Compound  Symmetry  Case  Functional  Remark  Result  measured
B2 caesium chloride  -  (110) slab, 5.7 Å thick  DFT (r2SCAN)  doubtful: it includes the strain energy of another functional's geometry  surface energy 0.18 J/m²  -
trigonal MgCd₂SeTe₂  No. 156  (11-20) slab, 4.5 Å thick  HSE06@PBE  -  ionization potential 6.15 eV  -
rhombohedral dibismuth tritelluride  No. 166  -  r2SCAN+rVV10  -  volume 35.1 Å³ per atom  volume 33.87 Å³/atom (diffraction)
TiMoS4  Cm  sheet, 1 layer  r2SCAN+rVV10  -  work function 6.29 eV  -